First-principles data

compound	space group	system	functional	mean atomic volume [Å3/atom]	observed
Li7 Nb1 O6	R3, No. 146	+2% isotropic strain within the (0001) plane	PBEsol	9.4	-
CsCl-type RbI	Pm-3m	-2% biaxial strain in the (001) plane	PET-MAD-S 1.6+D3(BJ) (machine-learned potential)	40.5	unstrained RbI (Fm-3m): volume 49.21 Å³/atom (diffraction)
scandium (Sc)	Fm-3m, No. 225	-	PET-OMat-S (machine-learned potential)	24.7	volume 23.41 Å³/atom (diffraction)
YScTaNbO8	P2	-3.6% uniaxial strain along [001]	PET-OMat-S (machine-learned potential)	12.4	-
Ti7Nb2	P-6m2	+1.6% uniaxial strain along [0001]	PBE	17.5	-
As1 Cu4 Sb1	P4mm, No. 99	-	PBEsol	14.8	-
Al1 In1 Sb2	P-4m2, No. 115	P = 2 GPa	MACE-MPA-0+D3(BJ) (machine-learned potential)	30.5	-
Ge4 S1 Se1 Te2	Pm, No. 6	-0.5% isotropic strain within the (010) plane	PET-MAD-S 1.6 (machine-learned potential)	25.7	-
Al2 As1 P1	R-3m, No. 166	+2% isotropic strain within the (0001) plane	PBE	17.8	-
wurtzite indium(III) antimonide	P6_3mc, No. 186	-	r2SCAN+rVV10	34.8	InSb (F-43m): volume 33.98 Å³/atom (diffraction)
nickel monoaluminide (NiAl)	Pnma, No. 62	-	PBEsol	11.9	NiAl (Pm-3m): volume 11.96 Å³/atom (diffraction)
Al1 Ga2 P3	Cmc2_1, No. 36	Cmc21 ordering, 56% unlike pairs	GFN1-xTB (tight binding)	22.1	-